DFT results

| crystal | symmetry | case | method | volume [Å³ per atom] | measured |
|---|---|---|---|---|---|
| Cd3S2Se | P3m1 | - | PET-OMAD-S (machine-learned potential) | 25.8 | - |
| Sr$_{3}$ZrHf$_{2}$O$_{9}$ | P4/mmm | under biaxial strain of -1.5% in the (110) plane | MACE-MPA-0 (machine-learned potential) | 14.1 | - |
| CoNi$_{2}$Si$_{6}$ | P-3m1 | under biaxial strain of -1.5% in the (0001) plane | GFN1-xTB (tight binding) | 14.2 | - |
| Li$_{2}$CdGeS$_{4}$ | Pmn2$_{1}$ | - | MACE-MPA-0+D3(BJ) (machine-learned potential) | 20.8 | volume 21.10 Å³/atom (296 K, diffraction) |